DFT results

Sn$_{2}$SeSC$_{2}$N$_{2}$F$_{2}$ [#31] by r2SCAN+rVV10 → V/N 19.9 Å³/atom
EuOBr [P4/nmm] by MACE-MPA-0 (machine-learned potential) → V/N 23.2 Å³/atom [lab value: volume = 20.57 Å³/atom (diffraction)]